Computed values

formula & symmetry & system & method & mean atomic volume [Å³/atom] & experimental value \\
\hline
tetragonal Ba₃GeSe₄ & P4/mmm & - & DFT-HSE06 & 33.4 & - \\
hexagonal Co₃Si & P6₃/mmc & -1.5% uniaxial strain along [1-100] & DFT-r2SCAN & 10.1 & - \\
hexagonal AuMgP & P6₃/mmc & at 12 GPa & DFT-r2SCAN & 16.1 & - \\
hexagonal Pt₇Fe₂ & P6̄2m & - & DFT-PBEsol & 14.5 & - \\
monoclinic ordered W₀.₅Mo₀.₅Se₀.₂₅Te₁.₇₅ & Cm & - & r2SCAN+rVV10 & 25.2 & - \\
L21 GaCo₂Zr & - & -2% biaxial strain in the (001) plane & DFT-PBEsol & 13.1 & - \\
rhombohedral B₅PAs₃Sb & R3m & +1% biaxial strain in the (10-10) plane & DFT-HSE06 & 14.2 & - \\
hexagonal TaZr₅ & P6̄2m & - & DFT-r2SCAN & 22.5 & - \\
HfTiAg & I4mm & - & DFT-PBEsol & 18.2 & - \\
monoclinic ordered GaSc₀.₅Al₁.₅N₂P & Cm & +2% biaxial strain in the (001) plane & DFT-r2SCAN & 14.8 & - \\
monoclinic Zn₄BeMgS₆ & Cm & +1% uniaxial strain along [100] & PET-OMat-S (machine-learned potential) & 19.7 & - \\
tetragonal Al₂Pt₂Lu & P4/nmm & -2% uniaxial strain along [110] & SG4 & 17.4 & - \\
orthorhombic NbBiO₄ & Cmc2₁ & -0.75% biaxial strain in the (001) plane & DFT-PBEsol & 13.6 & unstrained NbBiO4 (P-1): volume = 13.55 Å³/atom (diffraction) \\
Pb2SnSTe2 & I4/mmm & at 3 GPa & DFT-r2SCAN & 30.0 & - \\
CaCu3PdZn2 & Fmm2 & - & SevenNet-0 (machine-learned potential) & 15.7 & - \\
tetragonal IrRhSrGe₂ & I4̄m2 & +0.5% biaxial strain in the (110) plane & DFT-PBEsol & 18.8 & - \\
rhombohedral Zr₄C₂AsO & R3̄m & - & SevenNet-l3i5 (machine-learned potential) & 14.8 & - \\
orthorhombic AgCoTa & Cmcm & +0.8% uniaxial strain along [010] & EAM (force field) & 15.5 & - \\
orthorhombic Cu₃CdS₃Se & Pmm2 & - & DFT-r2SCAN & 19.8 & - \\
SO3 & P21/c & -2% uniaxial strain along [001] & SevenNet-0+D3(BJ) (machine-learned potential) & 13.3 & unstrained SO3 (P21/c): volume = 13.78 Å³/atom (diffraction) \\
GeSn3O8 & P2/m & - & DFT-PBEsol & 11.5 & - \\
trigonal CrCdKBr₆ & P312 & +0.5% biaxial strain in the (0001) plane & DFT-r2SCAN & 32.8 & - \\
4Hb-TaS₂ & - & +1.5% uniaxial strain along [1-100] & r2SCAN+D3(BJ) & 19.4 & unstrained TaS2 (Fmm2): volume = 35.06 Å³/atom (diffraction) \\
hexagonal AgHF₂ & P6₃/mmc & - & DFT-r2SCAN & 14.0 & - \\